Simulation summary

When a slab model of the (110) surface of RuFe (about 8 Å thick, with rhodium in place of the outermost ruthenium) is calculated with PBE+rVV10L, the net spin moment is 1.8 μ_B/atom. We ran LDA on FePtSb (P-62m) and found that its net spin moment is 0.8 μ_B/atom. We ran r2SCAN on the (100) surface plane of Mn2AlAs (P21) (slab thickness = 4.7 Å) and found that its net spin moment is 1.7 μ_B/atom. We ran r²SCAN+rVV10 on CdAlCrS4 (Imma) and found that its net spin moment is 0.4 μ_B/atom. We ran LDA on the (11-20) surface plane of O3-KCrS2 (slab thickness = 7.2 Å) and found that its net spin moment is 0.8 μ_B/atom. We ran LDA on the (010) surface plane of FeCo2Pt (C2/m) (slab thickness = 5.2 Å) and found that its net spin moment is 1.7 μ_B/atom. We ran PBEsol on a slab model of the (111) surface of Au (about 12 Å thick, with nickel in place of the outermost gold) and found that its net spin moment is 0.2 μ_B/atom. When the (111) surface plane of Tb3Al (Pm-3m) (slab thickness = 5.5 Å) is calculated with PBE, the net spin moment is 4.7 μ_B/atom. When the (111) surface plane of bcc Fe (slab thickness = 8.9 Å) is calculated with PBEsol, the net spin moment is 2.3 μ_B/atom. When the (110) surface plane of thortveitite-type Cu2P2O7 (slab thickness = 15.6 Å) is calculated with r2SCAN, the net spin moment is 0.2 μ_B/atom. When the (110) surface plane of MnZn (Pm-3m) (slab thickness = 8.3 Å) is calculated with WC, the net spin moment is 1.6 μ_B/atom. When the (110) surface plane of CoCuAl (F-43m) (slab thickness = 3.9 Å) is calculated with WC, the net spin moment is 0.3 μ_B/atom. When the (111) surface plane of FeCo3 (Pm-3m) (slab thickness = 8.0 Å) is calculated with vdW-DF-cx, the net spin moment is 1.9 μ_B/atom. We ran PBE+D3(BJ) on NdOI (P4/nmm) and found that its net spin moment is 1.0 μ_B/atom. We ran PBE on the (110) surface plane of half-Heusler MnCoSb (F-43m) (slab thickness = 6.2 Å) and found that its net spin moment is 1.4 μ_B/atom. When AlVSe2S2 (Pm) is calculated with PBE+D3(BJ), the net spin moment is 0.0 μ_B/atom. We ran HSE06 on VNbO4 (I41md) and found that its net spin moment is 0.3 μ_B/atom. When antiperovskite Fe3PdN is calculated with WC, the net spin moment is 1.6 μ_B/atom. We ran r2SCAN on an ultrathin sheet of CrSe2 and found that its net spin moment is 0.7 μ_B/atom. When the (100) surface plane of TiVO4 (Cmmm) (slab thickness = 9.8 Å) is calculated with PW91, the net spin moment is 0.2 μ_B/atom. We ran r²SCAN+rVV10 on a slab model of the (001) surface of FeSi (about 9 Å thick, with ruthenium in place of the outermost iron) and found that its net spin moment is 0.5 μ_B/atom. When Fe4Co (I4/m) is calculated with PBE, the net spin moment is 2.3 μ_B/atom. When rock salt NiO is calculated with HSE06 (remark: not the ground state), the net spin moment is 1.0 μ_B/atom. We ran HSE06 on CuCrS2 (R3m) and found that its net spin moment is 0.8 μ_B/atom. In the lab, CrFeCoSi (alloy, Fm-3m) shows a saturation moment per atom of 0.705 μB (saturation magnetization). When CrFeCoSi (F-43m) is calculated with revPBE (remark: doubtful), the net spin moment is 0.7 μ_B/atom. We ran PBEsol on L10 PdNi and found that its net spin moment is 0.5 μ_B/atom. When the (010) surface plane of CoFe (Cmmm) (slab thickness = 6.0 Å) is calculated with PBEsol, the net spin moment is 2.2 μ_B/atom. We ran PBE+U on Ag2FeNi3O8 (R-3m) and found that its net spin moment is 0.4 μ_B/atom. When the (010) surface of FeCo2Pt3 (C2/m) (7.6 Å film) is calculated with PBE, the net spin moment is 1.4 μ_B/atom. We ran r2SCAN on the (100) surface plane of CoCu (C2/m) (slab thickness = 16.2 Å) and found that its net spin moment is 0.9 μ_B/atom. Measurements on Fe0.5Ni0.5 (alloy, Fm-3m) find a saturation moment per atom of 1.56 μB (single crystal, 300 K, disordered, volume magnetization). We ran PBEsol on L10 NiFe and found that its net spin moment is 1.6 μ_B/atom. We ran HSE06 on HfTaTi2O8 (C2/m) and found that its net spin moment is 0.1 μ_B/atom.